First-principles data

Task: estimate the HISS result for Cd3Zn5S5Se3 [#8].
Answer: theoretical max. energy gap near E_F 2.705 eV and theoretical E_LUMO − E_HOMO 2.705 eV

Q: What does hybrid DFT (HSE06) give for a substitutional phosphorus impurity at the tellurium site in AgCuAl2Te4 [#82] (sublattice concentration 1/16) (remark: doubtful: the cell isn't fully relaxed)?
A: The theoretical max. energy gap near E_F is 2.039 eV and the theoretical E_LUMO − E_HOMO is 0.000 eV.

Experimentally, undoped BeTe (F-43m) has a band gap of 2.8 eV.
Task: estimate the hybrid DFT (HSE06) result for Ge substituting for Te in BeTe [F-43m] (1 in 27).
Answer: theoretical max. energy gap near E_F 1.365 eV, total spin moment per cell 2 Bohr magnetons and largest local spin magnetic moment μ_spin 0.481 Bohr magnetons

Q: What does r2SCAN+D4 give for Se substituting for I (next to 2 I) in SbI3Cl8 [P-1] (16.7% Se)?
A: The theoretical max. energy gap near E_F is 0.480 eV and the theoretical E_LUMO − E_HOMO is 0.372 eV.

Task: estimate the hybrid DFT (HSE06) result for a substitutional gallium impurity at the mercury site in MgHg2S3 [#44] (sublattice concentration 1/10).
Answer: theoretical max. energy gap near E_F 1.512 eV and theoretical E_LUMO − E_HOMO 0.000 eV

Q: What does DSH give for a substitutional arsenic impurity at the sulfur site (next to 3 Sn) in HfSn3S6Se2 [#12] (sublattice concentration 1/12)?
A: The theoretical max. energy gap near E_F is 0.648 eV, the theoretical E_LUMO − E_HOMO is 0.648 eV, the total spin moment per cell is 1 Bohr magnetons and the largest local spin magnetic moment μ_spin is 0.403 Bohr magnetons.

Experiment gives CdGeP2 (I-42d) a band gap of 1.8 eV.
Q: What does WC give for chalcopyrite CdGeP2 [#122]?
A: The theoretical max. energy gap near E_F is 0.691 eV and the theoretical E_LUMO − E_HOMO is 0.691 eV.

Q: What does hybrid DFT (HSE06) give for a substitutional arsenic impurity at the sulfur site (next to 2 Mo and 1 W) in WMo3S4Se4 [#44] (dopant: As, 6.25%)?
A: The theoretical max. energy gap near E_F is 1.137 eV and the theoretical E_LUMO − E_HOMO is 0.000 eV.

Experimentally, undoped Na2Ti6O13 (C2/m) has a band gap of 3.5 eV (powder).
Q: What does PBE0 give for a substitutional tantalum impurity at the titanium site (site 2 of 3) in Na2Ti6O13 [#2] (sublattice concentration 1/12)?
A: The theoretical max. energy gap near E_F is 3.975 eV, the theoretical E_LUMO − E_HOMO is 1.106 eV, the total spin moment per cell is 1 Bohr magnetons and the largest local spin magnetic moment μ_spin is 0.333 Bohr magnetons.

In experiments on undoped La2Sn2O7 (pyrochlore, Fd-3m), the band gap is 4.5 eV.
Task: estimate the hybrid DFT (HSE06) result for Pr substituting for La in La2Sn2O7 [Fd-3m] (1 in 8) (remark: doubtful).
Answer: theoretical max. energy gap near E_F 3.472 eV

Q: What does hybrid DFT (HSE06) give for a neutral hafnium self-interstitial in Hf3ZrO8 [#111] (24-atom supercell)?
A: The theoretical max. energy gap near E_F is 3.114 eV and the theoretical E_LUMO − E_HOMO is 1.816 eV.

Task: estimate the TPSSh result for a substitutional silver impurity at the vanadium site in tetragonal scheelite BiVO4 (sublattice concentration 1/4).
Answer: theoretical max. energy gap near E_F 1.206 eV and theoretical E_LUMO − E_HOMO 0.000 eV

Task: estimate the hybrid DFT (HSE06) result for SnSiGe2 [C222].
Answer: theoretical max. energy gap near E_F 0.898 eV and theoretical E_LUMO − E_HOMO 0.898 eV

As measured, undoped RuAl2 (Fddd) has a band gap of 0.3 eV (polycrystal, 95% dense, Arrhenius fit of resistivity above 500 K).
Q: What does DFT (LDA) give for a substitutional tellurium impurity at the aluminum site in RuAl2 [#70] (sublattice concentration 1/32)?
A: The theoretical max. energy gap near E_F is 0.319 eV and the theoretical E_LUMO − E_HOMO is 0.000 eV.

Q: What does vdW-DF3-opt1 give for a substitutional chlorine impurity at the fluorine site (site 1 of 2) in a sheet of PdTaF6 (sublattice concentration 1/24)?
A: The theoretical max. energy gap near E_F is 1.579 eV and the theoretical E_LUMO − E_HOMO is 0.000 eV.

Experimentally, SnSSe (alloy, P-3m1) has a band gap of 1.59 eV (nanostructure, diffuse reflectance).
Q: What does HSE06+D3(BJ) give for SnSSe [#156]?
A: The theoretical max. energy gap near E_F is 1.187 eV and the theoretical E_LUMO − E_HOMO is 1.187 eV.

Task: estimate the rVV10 result for P substituting for N (next to 1 Li, 1 Nb and 4 Sc) in LiSc2NbN4 [Fmm2] (1 in 16).
Answer: theoretical max. energy gap near E_F 0.771 eV and theoretical E_LUMO − E_HOMO 0.771 eV

Measurements on CuInTe2 (I-42d) find a band gap of 1.0 eV.
Task: estimate the r2SCAN+rVV10 result for chalcopyrite CuInTe2.
Answer: theoretical max. energy gap near E_F 0.414 eV and theoretical E_LUMO − E_HOMO 0.414 eV

Q: What does evGW@r2SCAN give for cubic double perovskite Sr2AlTaO6?
A: The theoretical max. energy gap near E_F is 6.094 eV and the theoretical E_LUMO − E_HOMO is 6.094 eV.

Experimentally, CdS (P63mc) has a band gap of 2.58 eV (at 1.3 K).
Q: What does HISS give for CdS [#1]?
A: The theoretical max. energy gap near E_F is 2.675 eV and the theoretical E_LUMO − E_HOMO is 2.675 eV.

Task: estimate the HSE12s result for a neutral vacant sulfur site (site 1 of 2) in AgS2 [#13] (24-atom supercell).
Answer: theoretical max. energy gap near E_F 1.422 eV and theoretical E_LUMO − E_HOMO 0.283 eV

Q: What does DD-RSH-CAM give for a neutral scandium-on-chromium antisite in RbScCr2O8 [#12] (36-atom supercell)?
A: The theoretical max. energy gap near E_F is 5.395 eV, the theoretical E_LUMO − E_HOMO is 5.395 eV, the total spin moment per cell is 1 Bohr magnetons and the largest local spin magnetic moment μ_spin is 0.397 Bohr magnetons.

Task: estimate the DFT (r2SCAN) result for TiSi4C5 [#82].
Answer: theoretical max. energy gap near E_F 2.184 eV and theoretical E_LUMO − E_HOMO 2.184 eV

Task: estimate the hybrid DFT (HSE06) result for Cu3NbS2Te2 [#35].
Answer: theoretical max. energy gap near E_F 1.720 eV and theoretical E_LUMO − E_HOMO 1.720 eV

In the lab, undoped AgAlSe2 (chalcopyrite, I-42d) shows a band gap of 2.55 eV.
Q: What does WC give for a substitutional nickel impurity at the silver site in chalcopyrite AgAlSe2 (sublattice concentration 1/8) (remark: doubtful)?
A: The theoretical max. energy gap near E_F is 0.225 eV.

Task: estimate the hybrid DFT (HSE06) result for a substitutional arsenic impurity at the tellurium site in Mg2SiTe4 [#121] (sublattice concentration 1/20).
Answer: theoretical max. energy gap near E_F 1.397 eV, theoretical E_LUMO − E_HOMO 1.397 eV, total spin moment per cell 1 Bohr magnetons and largest local spin magnetic moment μ_spin 0.382 Bohr magnetons

When NiO (R-3m) is measured, the band gap is 4.0 eV (powder, O K-edge x-ray emission and absorption).
Q: What does BEEF-vdW give for NiO [#166]?
A: The theoretical max. energy gap near E_F is 1.040 eV and the theoretical E_LUMO − E_HOMO is 1.040 eV.

Task: estimate the HSE12s result for MgZn7O8 [#12].
Answer: theoretical max. energy gap near E_F 3.477 eV and theoretical E_LUMO − E_HOMO 3.477 eV

Q: What does hybrid DFT (HSE06) give for a neutral vacant oxygen site (3-fold site) in La4Zr3O12 [#148] (38-atom supercell)?
A: The theoretical max. energy gap near E_F is 3.048 eV and the theoretical E_LUMO − E_HOMO is 1.309 eV.

Q: What does HSE12s give for a substitutional chlorine impurity at the sulfur site in NaCNS [#62] (sublattice concentration 1/8)?
A: The theoretical max. energy gap near E_F is 2.809 eV, the theoretical E_LUMO − E_HOMO is 2.677 eV, the total spin moment per cell is 1 Bohr magnetons and the largest local spin magnetic moment μ_spin is 0.363 Bohr magnetons.

Task: estimate the DFT (PBEsol) result for Be substituting for N in CN [Pnnm] (1 in 16) (remark: doubtful: the moment doesn't fit the electron count, so bands are partly filled on this k-mesh).
Answer: theoretical max. energy gap near E_F 2.432 eV and theoretical E_LUMO − E_HOMO 0.000 eV

Q: What does hybrid DFT (HSE06) give for Ga substituting for Zn in CdZnSi2P4 [I-4] (1 in 5)?
A: The theoretical max. energy gap near E_F is 2.064 eV and the theoretical E_LUMO − E_HOMO is 0.000 eV.